Computed values

Compound & Space group & System & Method & Theoretical E$_g$ [eV] & experiment \\
\hline
Sc$_3$AlN$_4$ & I4/mmm & - & DFT-r2SCAN & 0.77 & - \\
Ti$_3$SiO$_8$ & Pm & - & DFT-HSE06 & 4.29 & - \\
chalcopyrite ZnSnP2 & I-42d & - & DFT (LDA) & 0.86 & band gap 1.66 eV (298 K, direct) \\
niobium(IV) telluride (NbTe$_2$) & R3m & - & r²SCAN+rVV10 & 0.00 & NbTe2 (C2/m): band gap 0 eV (a metal, no gap) \\
Sr$_3$ZrSn$_2$O$_9$ & Cmmm & - & HSE06@PBE & 3.97 & - \\
Mg$_8$S$_4$Se$_3$Te & P3m1 & biaxially strained by +0.75% in the (0001) plane & HSE06@PBE & 2.06 & - \\
Be$_3$MgO$_4$ & I-42m & (100) in-plane biaxial strain of -1.5%, no out-of-plane cell relaxation & PBE+D3(BJ) & 6.12 & - \\
LaBiFe$_2$O$_6$ & R3 & collinear AFM, moments changing sign from one (0001) plane to the next & HSE03 & 2.91 & LaBiFe2O6 (orthorhombic perovskite, Pnma): band gap 2.17 eV (ceramic, UV-Vis-NIR diffuse reflectance) \\
ScAlB2N4 & R3m & - & DFT-PBEsol & 2.26 & - \\
ScAuGa & P6$_3$mc & (0001) in-plane biaxial strain of +1.6%, no out-of-plane cell relaxation & DFT-PBE & 0.00 & - \\
YInAl$_2$O$_6$ & R32 & - & DFT-PBE & 2.17 & - \\
MgZn3S2Se2 & P3m1 & - & GW (G0W0 from PBE) & 2.91 & - \\
K4PbO4 & P-1 & at 0.5 GPa & HSE06@PBE & 3.30 & - \\
W$_4$SSe$_6$Te & Cm & - & GFN1-xTB (tight binding) & 1.05 & - \\
TiHfO$_4$ & F-43m & - & DFT-PBE & 3.99 & TiHfO4 (orthorhombic, Pbcn): optical gap 3.42 eV (film, annealed, indirect allowed transition, XPS Hf:Ti 0.38:0.62, optical absorption) \\
Heusler TiNi$_2$Ga & - & in the TiNi$_2$Al lattice & vdW-DF-C09 & 0.00 & - \\